First-principles data

BaZnTe2O7 (space group Ama2), -2% biaxial strain in the (001) plane; r2SCAN+D3(BJ)+SOC; theoretical minimum direct energy gap 2.554 eV
Mg3BN3 (space group P63/m); DD-r2SCANH; theoretical minimum direct energy gap 4.527 eV
GeSi5 (space group I-4m2); DFT-HSE06; theoretical minimum direct energy gap 1.208 eV
Sr2AsBr (space group R-3m), +2.4% biaxial strain in the (0001) plane; DFT-HSE06; theoretical minimum direct energy gap 2.073 eV
Ag<sub>2</sub>CdSnTe<sub>4</sub> (space group I-42m); HSE12; theoretical minimum direct energy gap 0.898 eV
SrBeSbH (space group P3m1), uniaxially strained by -3% along [0001]; DD-PBE0; theoretical minimum direct energy gap 2.684 eV
Fr2Ga2Sb2O (space group C2/m); DFT-HSE06; theoretical minimum direct energy gap 0.993 eV
RbNaAg<sub>2</sub>Te<sub>2</sub> (space group P-3m1); B1WC; theoretical minimum direct energy gap 1.382 eV
K<sub>2</sub>Na<sub>2</sub>OSe (space group P4mm), (100) biaxial strain, ε = -1.6%; DFT (LDA); theoretical minimum direct energy gap 1.884 eV
BaSn<sub>2</sub>S<sub>3</sub> (space group I4/mmm); DFT-HSE06; theoretical minimum direct energy gap 0.851 eV
anhydrous magnesium sulfate (MgSO<sub>4</sub>) (space group I4<sub>1</sub>/amd); DFT-PBEsol; theoretical minimum direct energy gap 5.754 eV
YCuTe<sub>2</sub> (space group P3m1); DFT-HSE06; theoretical minimum direct energy gap 2.198 eV
ScGaN2 (space group P3m1), -3% uniaxial strain along [1-100]; DFT-HSE06; theoretical minimum direct energy gap 3.449 eV; energy difference ΔE with respect to the unstrained lattice 7.024 meV/atom; σ<sub>uniaxial</sub> (tensile > 0) -5.736 GPa
Ge<sub>2</sub>N<sub>2</sub>O (space group Cmc2<sub>1</sub>), uniaxially strained by +2% along [010]; DFT-HSE06; theoretical minimum direct energy gap 4.489 eV
RbAg<sub>3</sub>Te<sub>2</sub> (space group P-3m1), (0001) biaxial strain, ε = +0.8%; RS-DDH; theoretical minimum direct energy gap 3.192 eV
Mg2AlIn3O8 (space group R-3m); HISS; theoretical minimum direct energy gap 4.769 eV
barium zinc oxide (BaZnO<sub>2</sub>) (space group Cmcm), (001) biaxial strain, ε = -1.5%; M06-SX; theoretical minimum direct energy gap 4.367 eV
magnesium aluminium oxide spinel, under uniaxial strain of -4.5% in the [111] direction, other dimensions fixed; DFT-HSE06; theoretical minimum direct energy gap 7.404 eV
TiSiC2 (space group P3m1), at 12 GPa; DD-r2SCANH; theoretical minimum direct energy gap 1.495 eV
orthorhombic cadmium diphosphide; DFT-HSE06; theoretical minimum direct energy gap 2.430 eV; vs measured: CdP2 (P43212): band gap 2.06 eV (single crystal, 300 K)
aluminium antimonide (AlSb) (space group P4<sub>2</sub>/mnm); SCAN+rVV10; theoretical minimum direct energy gap 1.142 eV; vs measured: AlSb (F-43m): smallest direct gap 2.22 eV (300 K, optical)
Al<sub>3</sub>AsSb<sub>2</sub> (space group P3m1), under 2 GPa pressure; DFT-r2SCAN; theoretical minimum direct energy gap 0.922 eV
MgSnP2 (space group I-42d), +3.6% uniaxial strain along [110]; DFT-HSE06; theoretical minimum direct energy gap 1.952 eV
Sr<sub>3</sub>SbBr<sub>3</sub> (space group Pm-3m); DFT-HSE06; theoretical minimum direct energy gap 2.276 eV; direction-averaged hole mass m<sub>h</sub> (harmonic mean) 0.359 m₀